Simulation summary

Calculations on rhombohedral LiIrBiAsO₆ (R3, #146) with DFT (LDA) yield an electron effective mass m* of 1.13 mₑ. Calculations on trigonal Hf₂Zr₂S₃Se₅ (P3m1, #156) (+3% biaxial strain in the (0001) plane, other dimensions held) with r²SCAN+D3(BJ) (remark: without LO-TO splitting) yield a highest-frequency Γ mode without LO–TO splitting of 304 cm-1. Calculations on monoclinic VZr₂Se₅S (Cm, #8) with rVV10 yield a DOS within ~0.4 eV of EF of 0.474 states/eV per atom, a spin polarization ratio near the Fermi energy of 72.22 %, an arithmetic mean of the Voigt and Reuss shear moduli of 20.66 GPa, a Young's modulus E in the Hill approximation of 52.20 GPa, a maximum zone-centre vibrational frequency of the computational cell of 296.1 cm-1 and a largest local magnetic moment (spin contribution) of 1.242 Bohr magnetons. Calculations on orthorhombic Ca₂PtO₄ (Imma, #74) with DFT (PBEsol) yield an electron effective mass m* of 1.05 mₑ. With PET-OMAD-S (machine-learned potential), we obtain for Cu2ZnSnSe4 (I-42m) (-1% biaxial strain in the (110) plane) (remark: without LO-TO splitting) a highest-frequency Γ mode without LO–TO splitting of 226 cm-1. In the lab, unstrained Cu2ZnSnSe4 (I-4) shows a highest zone-centre phonon of 236 cm⁻¹ (powder, Raman). With DFT (r2SCAN), we obtain for cubic Sn₆SiS₈ (F4̄3m, #216) (remark: doubtful: it includes the strain energy of another functional's geometry) a formation energy from the elements of -0.48 eV per atom. With DFT (PBEsol), we obtain for monoclinic Zn₃Al (C2/m, #12) (-2% biaxial strain in the (010) plane) a lowest zone-center optical phonon frequency (negative if imaginary) of 85.67 cm-1. With DFT (r2SCAN), we obtain for orthorhombic SiCN₂ (Pmn2₁, #31) (+1% biaxial strain in the (001) plane) a lowest zone-center optical phonon frequency (negative if imaginary) of 135.8 cm-1, an average high-frequency dielectric constant of 5.135 and a polarization-averaged long-wavelength refractive index of 2.266. With DFT (LDA), we obtain for trigonal CdTiTeO₆ (P312, #149) (remark: doubtful: it includes the strain energy of another functional's geometry) a formation energy from the elements of -2.07 eV per atom. Calculations on tetragonal YCu₂Ga₂ (I4/mmm, #139) with DFT (PBEsol) (remark: without LO-TO splitting) yield a highest-frequency Γ mode without LO–TO splitting of 252 cm-1. With DFT (r2SCAN), we obtain for orthorhombic Mg₂SiO₄ (Cmc2₁, #36) (at 20 GPa) a computed band gap of 6.72 eV. When Mg2SiO4 (forsterite, Pnma) at ambient pressure is measured, the band gap is 8.7 eV (300 K, normal-incidence specular reflectance). Calculations on rhombohedral Mg₂Cd₃S₃Te₂ (R3m, #160) (+1.6% uniaxial strain along [11-20]) with PET-OMat-S+D3(BJ) (machine-learned potential) (remark: without LO-TO splitting) yield a highest-frequency Γ mode without LO–TO splitting of 369 cm-1. Calculations on B5N2P2As (I-4m2) with hybrid DFT (HSE06) yield a computed minimum direct band gap of 1.038 eV. Calculations on monoclinic AlB₂N₃ (Cm, #8) (at 16 GPa) with DFT (LDA) yield a volume per atom of 7.7 Å³ per atom. With DFT (PBEsol), we obtain for tetragonal CsIn₂NbTe₄ (I4̄2m, #121) a hole effective mass (harmonic mean over directions) of 0.378 mₑ, an arithmetic mean of the Voigt and Reuss shear moduli of 5.76 GPa, a Young's modulus E in the Hill approximation of 15.51 GPa, a second-order elastic constant C11 of 45.21 GPa, a second-order elastic constant C12 of 11.30 GPa and a second-order elastic constant C13 of 6.56 GPa. With HSE06+D3(BJ), we obtain for rhombohedral Sr₃Bi₂Se₄Te₂ (R3̄m, #166) a computed minimum direct band gap of 1.073 eV, a hole effective mass (harmonic mean over directions) of 0.541 mₑ, an arithmetic mean of the Voigt and Reuss shear moduli of 28.65 GPa, a Young's modulus E in the Hill approximation of 71.10 GPa, a second-order elastic constant C11 of 87.97 GPa and a second-order elastic constant C12 of 22.53 GPa.